Simulation summary

Experimentally, PbTe (Fm-3m) has a shear modulus of 23.1 GPa, a Young's modulus of 58 GPa, a C11 of 104 GPa (rock salt, 300 K), a C12 of 7.7 GPa (altaite, 298 K), a C44 of 13.43 GPa (single crystal, 303.2 K) and a Poisson's ratio of 0.26. altaite (PbTe) was studied in DFT (PBEsol), where its shear modulus (Hill average) equals 27.12 GPa, its Young's modulus (Hill average) equals 67.76 GPa, its elastic constant C11 equals 125.6 GPa, its elastic constant C12 equals 4.71 GPa, its elastic constant C44 equals 14.79 GPa and its Poisson's ratio (Hill average) equals 0.249. Experimentally, Sb2Te3 (R-3m) has a volume of 31.97 Å³/atom (302 K, diffraction). rhombohedral Sb2Te3 [R-3m, no. 166] was studied in PET-OMat-S+D3(BJ) (machine-learned potential), where its volume equals 31.9 Å³/atom.